DFT results

At the PET-OMAD-S (machine-learned potential) level, chalcopyrite MgSiAs2 (I-42d, no. 122) shows a volume of 23.4 Å³/atom. At the PBEsol level, tetragonal AuAg4Zn4 (I4/mmm, no. 139) shows a volume of 15.4 Å³/atom. According to r²SCAN+D3(BJ), triclinic Rb2NbVO2I8 (P-1, no. 2) has a volume of 33.0 Å³/atom. At the r2SCAN level, trigonal PdF3 (P321, no. 150) shows a volume of 15.3 Å³/atom. In the lab, it shows a volume of 13.03 Å³/atom (diffraction). According to PET-OMat-S (machine-learned potential), rhombohedral MgAg4Al2 (R-3m, no. 166) has a volume of 18.3 Å³/atom. At the MACE-MPA-0+D3(BJ) (machine-learned potential) level, trigonal SrZnO2 (P3_121, no. 152) shows a volume of 15.4 Å³/atom. In the lab, SrZnO2 (Pnma) shows a volume of 13.90 Å³/atom (diffraction). At the PET-OMat-S (machine-learned potential) level, monoclinic Y3Ru4Sb (C2/m, no. 12) shows a volume of 18.8 Å³/atom. At the HSE06 level, monoclinic Rb2In2SeS3 (Pm, no. 6) shows a volume of 26.2 Å³/atom. At the PET-OMat-S (machine-learned potential) level, Cr3NAs (I4/mcm) shows a volume of 11.3 Å³/atom. When Cr3NAs (I4/mcm) is measured, the volume is 11.59 Å³/atom (diffraction). At the HSE12s level, orthorhombic Ir4MgCd2Si (Amm2, no. 38) shows a volume of 14.9 Å³/atom. At the rVV10 level, monoclinic KOsOBr4 (C2/m, no. 12) shows a volume of 25.4 Å³/atom. According to MACE-MPA-0+D3(BJ) (machine-learned potential), orthorhombic In2Ga3P5 (Imm2, no. 44) has a volume of 22.5 Å³/atom. At the r2SCAN level, rhombohedral Al5P2As2Sb (R3m, no. 160) shows a volume of 23.1 Å³/atom. According to PBEsol, orthorhombic MgZn3S2Se2 (Pmm2, no. 25) has a volume of 21.6 Å³/atom. According to PET-MAD-S 1.6 (machine-learned potential), W5As4 (I4/m) has a volume of 16.7 Å³/atom. According to PBEsol, HfSb (P213) has a volume of 21.5 Å³/atom.